Simulation summary

diamond-cubic Ge (Fd-3m, #227); TASK; theoretical largest eigenvalue gap in the neighborhood of the Fermi level: 0.742 eV; theoretical energy of the lowest unoccupied state relative to the highest occupied state: 0.742 eV
MgPbSe2 (R3m, #160); mBJ; theoretical largest eigenvalue gap in the neighborhood of the Fermi level: 1.104 eV; theoretical energy of the lowest unoccupied state relative to the highest occupied state: 1.104 eV
MoSeTe (P-3m1, #164); DFT-HSE06; theoretical largest eigenvalue gap in the neighborhood of the Fermi level: 0.822 eV; theoretical energy of the lowest unoccupied state relative to the highest occupied state: 0.822 eV
Rb2Ni3S4 (Fmmm, #69), neutral S antisite on the Ni site (S_Ni) (site 2 of 2), 36-site supercell; DFT-r2SCAN; theoretical largest eigenvalue gap in the neighborhood of the Fermi level: 0.996 eV; theoretical energy of the lowest unoccupied state relative to the highest occupied state: 0.996 eV
Cs2CrHg2Br4 (I4/mmm); DFT-r2SCAN; theoretical largest eigenvalue gap in the neighborhood of the Fermi level: 1.004 eV; theoretical energy of the lowest unoccupied state relative to the highest occupied state: 1.004 eV
PtBr2I2 (P-1, #2), neutral I antisite on the Br site (I_Br) (site 1 of 2), 30-site supercell; DFT (LDA); theoretical largest eigenvalue gap in the neighborhood of the Fermi level: 0.620 eV; theoretical energy of the lowest unoccupied state relative to the highest occupied state: 0.620 eV
La3NiAlS7 (P63, #173), Au on the Ni site (Au_Ni), substitution level 1/4; r²SCAN+rVV10 (remark: not the ground state; doubtful: the run may have ended in a false, metastable or unconverged electronic or spin state); theoretical largest eigenvalue gap in the neighborhood of the Fermi level: 0.940 eV
La3BiO7 (Cmcm, #63), Lu on the La site (Lu_La) (7-fold site), substitution level 1/12; DFT-HSE06; theoretical largest eigenvalue gap in the neighborhood of the Fermi level: 2.928 eV; theoretical energy of the lowest unoccupied state relative to the highest occupied state: 2.928 eV
Ba2UZnO6 (Fm-3m); DD-RSH-CAM; theoretical largest eigenvalue gap in the neighborhood of the Fermi level: 5.301 eV; theoretical energy of the lowest unoccupied state relative to the highest occupied state: 5.301 eV
SrNbNO2 (Ima2, #46), As on the N site (As_N), substitution level 1/6; PBE0; theoretical largest eigenvalue gap in the neighborhood of the Fermi level: 2.110 eV; theoretical energy of the lowest unoccupied state relative to the highest occupied state: 2.110 eV [experiment: undoped SrNbNO2 (phase not stated): band gap = 1.8 eV]
Cs3ReO5 (Cmcm, #63); DFT-HSE06; theoretical largest eigenvalue gap in the neighborhood of the Fermi level: 4.193 eV; theoretical energy of the lowest unoccupied state relative to the highest occupied state: 4.193 eV
Y3NiAlS7 (P63, #173); r²SCAN0; theoretical largest eigenvalue gap in the neighborhood of the Fermi level: 3.908 eV; theoretical energy of the lowest unoccupied state relative to the highest occupied state: 3.908 eV; maximum spin magnetic moment on a single atom: 1.569 μB
LiFeW2O8 (C2/c, #15); DFT-HSE06 (remark: not the ground state); theoretical largest eigenvalue gap in the neighborhood of the Fermi level: 3.475 eV; theoretical energy of the lowest unoccupied state relative to the highest occupied state: 3.475 eV; maximum spin magnetic moment on a single atom: 4.168 μB [experiment: ordered moment = 4.2 μB (monoclinic wolframite-type double tungstate, for Fe, 5 K, neutron powder diffraction)]
ilmenite-type ZnSnO3, Fe on the Sn site (Fe_Sn), substitution level 1/8; mBEEF (remark: doubtful: the run may have ended in a false, metastable or unconverged electronic or spin state); theoretical largest eigenvalue gap in the neighborhood of the Fermi level: 0.943 eV; theoretical energy of the lowest unoccupied state relative to the highest occupied state: 0.943 eV [experiment: undoped ZnSnO3 (R-3): optical gap = 3.7 eV (at an unstated temperature, by optical absorption)]
Mg2CdZnO4 (P4/mmm, #123); B1WC; theoretical largest eigenvalue gap in the neighborhood of the Fermi level: 1.946 eV; theoretical energy of the lowest unoccupied state relative to the highest occupied state: 1.946 eV
RbGaP (C2/m, #12), neutral Ga vacancy defect (Vac_Ga), 36-site supercell; r²SCAN+D4; theoretical largest eigenvalue gap in the neighborhood of the Fermi level: 0.488 eV; theoretical energy of the lowest unoccupied state relative to the highest occupied state: 0.000 eV
LiCd2GaSe4 (I-4, #82), Pb on the Li site (Pb_Li), substitution level 1/4; vdW-DF3-opt2; theoretical largest eigenvalue gap in the neighborhood of the Fermi level: 0.490 eV; theoretical energy of the lowest unoccupied state relative to the highest occupied state: 0.000 eV
CsPbI3 (Cmcm, #63), neutral I antisite on the Pb site (I_Pb), 30-site supercell; MGGAC (remark: doubtful: the cell, or its vacuum, may be too small for this result); theoretical largest eigenvalue gap in the neighborhood of the Fermi level: 1.889 eV
HfTiGe2O8 (Pmmm), N substituting for O (next to 2 Ge and 1 Ti), 1 in 32; r²SCANh; theoretical largest eigenvalue gap in the neighborhood of the Fermi level: 2.749 eV; theoretical energy of the lowest unoccupied state relative to the highest occupied state: 2.749 eV; net magnetic moment of the simulation cell (spin only): 1 μB; maximum spin magnetic moment on a single atom: 0.762 μB
Ge2TeS2 (Cc, #9), neutral S vacancy defect (Vac_S) (2-fold site), 30-site supercell; DFT-HSE06; theoretical largest eigenvalue gap in the neighborhood of the Fermi level: 1.845 eV; theoretical energy of the lowest unoccupied state relative to the highest occupied state: 1.845 eV
HMnNiO3 (Cmc21), Au substituting for Mn, 1 in 4; GW (G₀W₀@r²SCAN); theoretical largest eigenvalue gap in the neighborhood of the Fermi level: 3.062 eV; theoretical energy of the lowest unoccupied state relative to the highest occupied state: 3.062 eV
SnPtO4 (P2/m, #10), neutral Sn vacancy defect (Vac_Sn), 24-site supercell; DD-RSH-CAM; theoretical largest eigenvalue gap in the neighborhood of the Fermi level: 1.568 eV; theoretical energy of the lowest unoccupied state relative to the highest occupied state: 1.568 eV; maximum spin magnetic moment on a single atom: 0.806 μB
Mg6CdZnO8 (C2/m, #12); DSH; theoretical largest eigenvalue gap in the neighborhood of the Fermi level: 5.986 eV; theoretical energy of the lowest unoccupied state relative to the highest occupied state: 5.986 eV
As2Te3 (P-1, #2); SCAN+rVV10; theoretical largest eigenvalue gap in the neighborhood of the Fermi level: 0.256 eV; theoretical energy of the lowest unoccupied state relative to the highest occupied state: 0.256 eV [experiment: As2Te3 (C2/m): band gap = 1.0 eV (298 K)]
Sc6InN7 (R-3, #148), neutral N vacancy defect (Vac_N) (next to 1 In and 5 Sc), 28-site supercell; DFT-HSE06; theoretical largest eigenvalue gap in the neighborhood of the Fermi level: 0.990 eV; theoretical energy of the lowest unoccupied state relative to the highest occupied state: 0.000 eV
sodalite-type Mg4P6N12S; DFT-HSE06; theoretical largest eigenvalue gap in the neighborhood of the Fermi level: 6.293 eV; theoretical energy of the lowest unoccupied state relative to the highest occupied state: 6.293 eV
Ga4Se3S (C2/m), neutral Se vacancy (site 2 of 3), 32-atom cell; HSE06+D3(BJ); theoretical largest eigenvalue gap in the neighborhood of the Fermi level: 0.948 eV; theoretical energy of the lowest unoccupied state relative to the highest occupied state: 0.948 eV
SrCaCr2O8 (I-4m2); DD-RSH-CAM; theoretical largest eigenvalue gap in the neighborhood of the Fermi level: 6.025 eV; theoretical energy of the lowest unoccupied state relative to the highest occupied state: 6.025 eV
GaAlBN3 (Cmc21, #36), neutral N vacancy defect (Vac_N) (site 1 of 3), 24-site supercell; r²SCAN+D3(BJ)-ATM (remark: doubtful); theoretical largest eigenvalue gap in the neighborhood of the Fermi level: 1.576 eV
KSrBr3 (R-3, #148), neutral Sr vacancy defect (Vac_Sr), 30-site supercell; CAM-B3LYP; theoretical largest eigenvalue gap in the neighborhood of the Fermi level: 6.058 eV; theoretical energy of the lowest unoccupied state relative to the highest occupied state: 6.058 eV
Ge2N2O (Cmc21, #36), Au on the Ge site (Au_Ge), substitution level 1/12; DFT-HSE06; theoretical largest eigenvalue gap in the neighborhood of the Fermi level: 1.576 eV; theoretical energy of the lowest unoccupied state relative to the highest occupied state: 1.562 eV; net magnetic moment of the simulation cell (spin only): 1 μB; maximum spin magnetic moment on a single atom: 0.367 μB
SrHOI (C2/m), neutral O vacancy, 32-atom cell; HSE03; theoretical largest eigenvalue gap in the neighborhood of the Fermi level: 4.953 eV; theoretical energy of the lowest unoccupied state relative to the highest occupied state: 4.953 eV